Computed values

With r2SCAN+rVV10, we obtain for lanthanum copper silver germanide (LaCuAgGe₂) (space group I4̄m2) an enthalpy of formation of -0.5 eV/atom.
Calculations on Ga7P5Sb2 (space group R3m) with DFT (PBEsol) (remark: without LO-TO splitting) yield a highest phonon wavenumber at q = 0 (without LO–TO splitting) of 362 cm-1.
Calculations on vanadium tungsten cobalt antimonide (VWCo₂Sb₂) (space group P4̄m2) with DFT (PBEsol) yield a mean atomic volume of 16 Å^3/atom.
Calculations on Cd2ZrO4 (space group Pbam) with M06 yield a theoretical direct gap Eg,dir of 3.604 eV.
Calculations on BaMg2Au (space group Cmcm) with MACE-MPA-0 (machine-learned potential) yield a polycrystalline shear modulus in the Voigt-Reuss-Hill approximation of 17.63 GPa, an isotropic Young's modulus in the Voigt–Reuss–Hill (VRH) scheme of 44.19 GPa, a Hill-averaged Poisson ratio of 0.253, a vL (polycrystal) of 3.122 km s⁻¹, a transverse acoustic velocity vT in polycrystalline form of 1.795 km s⁻¹ and a Debye temperature (elastic) of 193.1 K.
With r2SCAN+D3(BJ), we obtain for 1T-silicon ditelluride (space group P3̄m1) (uniaxially strained by +2% along [112̄0]) an average lateral strain of -0.768 %.
With PET-MAD-S 1.6+D3(BJ) (machine-learned potential), we obtain for Cd₄AsPAt₂ (space group I4̄) a polycrystalline shear modulus in the Voigt-Reuss-Hill approximation of 8.84 GPa, an isotropic Young's modulus in the Voigt–Reuss–Hill (VRH) scheme of 24.43 GPa, a maximum phonon frequency at Γ (simulation cell) of 348.9 cm-1, a ΔE_mix vs. I4̄2d Cd₂PAt and I4̄2d Cd₂AsAt of 0.293 meV/atom, a Hill-averaged Poisson ratio of 0.382 and a vL (polycrystal) of 2.767 km s⁻¹.
Calculations on MgYScPd2 (space group I-4m2) with HSE06 hybrid DFT yield a mean atomic volume of 21 Å^3/atom.
Calculations on silver indium selenide (space group P3m1) with r2SCAN+SOC yield a theoretical VBM–CBM gap of 0.0 eV. When AgInSe2 (chalcopyrite, I-42d) is measured, the band gap is 1.25 eV.
With evGW@r2SCAN, we obtain for In2BiSbS6 (space group Pmn21) (-0.75% biaxial strain in the (100) plane) a theoretical direct gap Eg,dir of 2.632 eV.
With non-SCC DFTB (tight binding), we obtain for β-cristobalite silica (space group I4̄2d) (ε_biax = +1.5% in the (100) plane) a mean atomic volume of 15 Å^3/atom. As measured, unstrained SiO2 (P3221) has a volume of 12.57 Å³/atom (diffraction).
With N12, we obtain for HfSi₆C₂Ge₅ (space group R3m) a mean atomic volume of 18 Å^3/atom.